Calculations on ordered NiSi0.75Ge0.25 [Pm] ((010) plane strained biaxially by -3.6%, remaining dimensions unchanged) with PBEsol yield an electronic density of states near the Fermi level (within about 0.2 eV) of 0.230 states/eV per atom and a ⟨σ∥⟩ (tension positive) of -15.20 GPa.

With PBEsol, we obtain for vacancy-ordered double perovskite cesium chloroplatinate (+1% axial strain along [111] at fixed cross-section) an average nearest-neighbor distance ⟨dNN⟩ of 2.609 Å, a smallest first-neighbour distance of platinum of 2.323 Å and a maximum first-shell Pt–neighbour separation r_max of 2.323 Å.

Calculations on AgMn2BiO4 [P4/nmm] with r2SCAN yield a magnetization M of 0.00 Bohr magnetons per atom.

With HSE06@PBE, we obtain for ordered W0.5Mo0.5O3 [P21/m] (P21/m atomic arrangement with 33% mixed pairs) a calculated E_gap of 2.83 eV.

Calculations on ordered W0.5Mo0.5Ni [Pmm2] ((100) plane strained biaxially by +1.6%, remaining dimensions unchanged) with PBEsol yield an average nearest-neighbor distance ⟨dNN⟩ of 2.612 Å, a smallest first-neighbour distance of tungsten of 2.618 Å and a maximum first-shell W–neighbour separation r_max of 2.750 Å.

Experimentally, MgAg (Pm-3m) has a volume of 17.64 Å³/atom (diffraction). Calculations on MgAg [P3m1] with PBEsol yield a volume of 18.4 Å3/atom.

Calculations on Mg2ZrTiO6 [Pmm2] with LDA (remark: doubtful) yield a harmonic average of the effective mass of holes over crystal directions of 1.369 m_0.

As measured, NiS (P63/mmc) has an ordered moment of 1.5 μB (for Ni, just below the first-order magnetic transition). Calculations on nickel(II) sulfide [Fm-3m] with PBE yield an electronic density of states near the Fermi level (within about 0.4 eV) of 0.674 states/eV per atom and a maximum local spin moment of 0.358 μ_B.

With HSE06@PBE, we obtain for Al2SeS [P-6m2] (+2.25% biaxial strain in the (0001) plane, other dimensions held) a calculated min. direct gap of 2.788 eV.

In experiments on ZrH2 (I4/mmm), the volume is 9.13 Å³/atom (diffraction). Calculations on ε-zirconium dihydride [I4/mmm] with PET-OMAD-S (machine-learned potential) yield a volume of 8.9 Å3/atom.

Calculations on ordered Cs0.2K0.8 [C2/m] with PBE yield a lowest optical phonon frequency at Γ (imaginary shown as negative) of 19.56 cm^-1.

With r2SCAN, we obtain for a 2D sheet of TiSnS4 (ε_biax = +3% in plane) (remark: without LO-TO splitting) a highest phonon wavenumber at q = 0 (without LO–TO splitting) of 346 cm^-1.

Calculations on Y2ScInN4 [Cccm] with LDA yield a harmonic average of the effective mass of holes over crystal directions of 0.392 m_0.

In the lab, GaN (wurtzite, P63mc) shows a band gap of 3.4 eV (optical). Calculations on gallium nitride [P63/mmc] with HSE06+D3(BJ) yield a calculated E_gap of 2.39 eV.

With PET-MAD-S 1.6 (machine-learned potential), we obtain for Sc2CN [P4/mmm] a lowest optical phonon frequency at Γ (imaginary shown as negative) of 241.7 cm^-1.

As measured, unstrained GaP0.5As0.5 (alloy, F-43m) has a band gap of 2.05 eV. Calculations on ordered GaP0.5As0.5 [Cmm2] (ε_[100] = -1%, uniaxial) with HSE06@PBE yield a calculated E_gap of 1.94 eV.

With PBEsol, we obtain for ordered Al1.5Ga0.5O3 [Cm] (ε_biax = -4.5% in the (010) plane) an a-axis lattice constant of 11.42 Å, a b of 3.045 Å, a length of lattice vector c of 5.422 Å, a density of 4.475 g/cm³, an average nearest-neighbor distance ⟨dNN⟩ of 1.763 Å and a smallest first-neighbour distance of gallium of 1.888 Å.

Calculations on Bi2Sb4Te9 [P-3m1] ((0001) plane strained biaxially by -4.5%, remaining dimensions unchanged) with r2SCAN+D3(BJ) yield a total energy per atom referenced to zero strain of 43.93 meV per atom and a ⟨σ∥⟩ (tension positive) of -4.985 GPa.

Experimentally, unstrained ZrC (B1, Fm-3m) has a Young's modulus of 400 GPa. Experimentally, unstrained ZrC (cubic, Fm-3m) has a shear modulus of 170 GPa (293 K, polycrystal average from single-crystal data) and a Poisson's ratio of 0.19. Calculations on zirconium carbide [Fm-3m] (in the TaC lattice) with PET-OMAD-S (machine-learned potential) yield a VRH shear modulus G of 209.9 GPa, a Young's modulus (Voigt–Reuss–Hill average) of 539.1 GPa, an elastic constant C11 of 898.8 GPa, an elastic constant C12 of 175.2 GPa, an elastic constant C44 of 143.4 GPa and a Poisson's ratio (Voigt–Reuss–Hill average) of 0.284.

With PW91, we obtain for Cs2Pb2Cl5Br [Cmmm] an average electron effective mass of 0.28 m_0.

With r2SCAN, we obtain for LiCd3 [Pm-3m] a volume of 20.0 Å3/atom.

With LDA, we obtain for HfTiB2 [P21/m] (+1% biaxial strain in the (001) plane) an electronic density of states near the Fermi level (within about 0.2 eV) of 0.522 states/eV per atom, a total energy per atom referenced to zero strain of 3.458 meV per atom and a ⟨σ∥⟩ (tension positive) of 4.716 GPa.

Calculations on ordered Na0.75Rb0.25F [Cmmm] with SevenNet-0 (machine-learned potential) yield a volume of 15.6 Å3/atom.

Calculations on ordered Hf0.25Zr0.75O2 [P-4m2] with PW91 yield an average electron effective mass of 0.88 m_0.

Calculations on CdTeMoO6 [P-421m] (ε_biax = -1% in the (001) plane) with PBE+D3(BJ) yield a lowest optical phonon frequency at Γ (imaginary shown as negative) of 42.41 cm^-1.

Calculations on HfNb2N3 [P2/m] (5 GPa) with WC yield an electronic density of states near the Fermi level (within about 0.4 eV) of 0.395 states/eV per atom.

With PBE, we obtain for NbTi3O8 [P2/m] (+3% shear, axes [010] and [001]) (remark: doubtful) an electronic density of states near the Fermi level (within about 0.4 eV) of 0.343 states/eV per atom.

Calculations on PbSn4Te5 [I4/mmm] with rSCAN yield a calculated min. direct gap of 0.301 eV.

Calculations on Ge2SbAlTe5 [P3m1] with optB86b-vdW (remark: doubtful: it includes the strain energy of another functional's geometry) yield an enthalpy of formation of -0.18 eV/atom.

Calculations on EuGaAl3 [I-4m2] with PBEsol yield an enthalpy of formation of -0.33 eV/atom.

With PBE, we obtain for CuAg2TeS3Cl [Cm] (remark: doubtful) a static k value of 11.7.

With PET-OMAD-S (machine-learned potential), we obtain for Pb3SnSe4 [P4/mmm] an enthalpy of formation of -0.51 eV/atom.